Simulation summary

| Compound | Symmetry | Functional | Result |
|---|---|---|---|
| CaI4LiNa | P4122 | an estimate of Ce³⁺'s light (PBEsol ΔSCF and a learned potential's force constants, scaled to measurement) | est. Ce(III) 5d-to-4f transition energy in emission 3.08 eV |
| Co3Ga7 | Im-3m | r2SCAN meta-GGA | net magnetic moment μ 0.0 μ_B/atom |